Simulation summary

Formula	Symmetry	System	Method	Remark	Result	experimental value
alpha-quartz SiO2	P3221	-1.5% biaxial strain in the (0001) plane	GW (G₀W₀@PBE)	-	calculated band gap 8.77 eV	unstrained SiO2 (quartz, P3121): band gap = 9.0 eV (approximate)
auricupride (Cu₃Au)	-	-	MACE-MPA-0 (machine-learned potential)	-	atomic volume 13.6 Å³/atom	volume = 13.08 Å³/atom (diffraction)
Al₃Mn₆ZrAs₃	P-6m2	(0001) in-plane biaxial strain of +1.5%	DFT (PBEsol)	-	density of electronic states g(E) within roughly 0.4 eV on either side of the Fermi level 0.616 states/eV per atom; spin polarisation of the electronic states near the Fermi level 6.50 %; largest on-site spin moment 2.039 Bohr magnetons; E_strain 6.616 meV/atom; average in-plane stress (σxx + σyy)/2 (tensile > 0) 5.225 GPa	-
NbTaSi4	Pmma	-	DFT-LDA	-	ρ 7.332 g/cm3; average nearest-neighbor distance 2.500 Å; unit-cell parameter a 3.541 Å; b 3.513 Å; lattice constant c 14.06 Å; Nb-site bond length averaged over the 10 nearest neighbours 2.685 Å	-
NbVO₄	Cmmm	with the lattice vectors of TaNbO₄	DFT (PBEsol)	-	density of electronic states g(E) within roughly 0.2 eV on either side of the Fermi level 0.530 states/eV per atom; spin polarisation of the electronic states near the Fermi level 78.04 %; largest on-site spin moment 1.433 Bohr magnetons	-
Sc₂PBr	P4/mmm	-	DFT (PBEsol)	without LO-TO splitting	highest Γ-point phonon frequency 208 cm-1	-
YScInN3	P3m1	-	PET-OMat-S (machine-learned potential)	-	lowest zone-centre optic mode frequency (negative when imaginary) 99.09 cm-1	-
Al₂NP	P3m1	-	DFT-LDA	-	ΔHf -0.81 eV atom⁻¹	-
Al₂BiLaO₆	P4/mmm	-	DFT (PBE)	-	isotropic shear modulus μ (Hill approximation) 121.4 GPa; Hill-averaged Young's modulus 300.4 GPa; elastic stiffness constant C11 317.0 GPa; elastic stiffness constant C12 127.6 GPa; elastic stiffness constant C13 126.7 GPa	-
Ga2Al3Sb5	Cm	-1.5% biaxial strain in the (001) plane	DFT (PBE)	-	hole effective mass (harmonic mean over directions) 0.107 m_e; E_strain 4.015 meV/atom; average in-plane stress (σxx + σyy)/2 (tensile > 0) -1.409 GPa	-
Cr₂Sr₂BaO₆	I4/mmm	-	r2SCAN meta-GGA	-	net spin moment 0.55 μB/atom	-
anti-CdCl2-type Cs2O	R-3m	+2% biaxial strain in the (0001) plane, other dimensions held	HSE06 hybrid DFT	-	calculated minimum vertical band gap 2.436 eV	unstrained Cs2O (R-3m): smallest direct gap = 2.2 eV (powder, 4.2 K, optical absorption)
Ruddlesden-Popper SnBa₂O₄	-	(001) biaxial strain, ε∥ = -3.6%, ε⊥ = 0	CHGNet 0.3.0+D3(BJ) (machine-learned potential)	-	lowest zone-centre optic mode frequency (negative when imaginary) 71.62 cm-1	-
NbTaZrN₃	C2/c	-	DFT (PBE)	-	atomic volume 11.3 Å³/atom	-
GeSi3	P-4m2	-	GFN1-xTB (tight binding)	without LO-TO splitting	highest Γ-point phonon frequency 436 cm-1	Si0.75Ge0.25 (diamond-type random alloy, Fd-3m): highest zone-centre phonon = 502 cm⁻¹ (film, 300 K, Raman scattering)
TaVN2	P4/mmm	at 2.5 GPa	DFT (PBEsol)	-	atomic volume 9.6 Å³/atom	-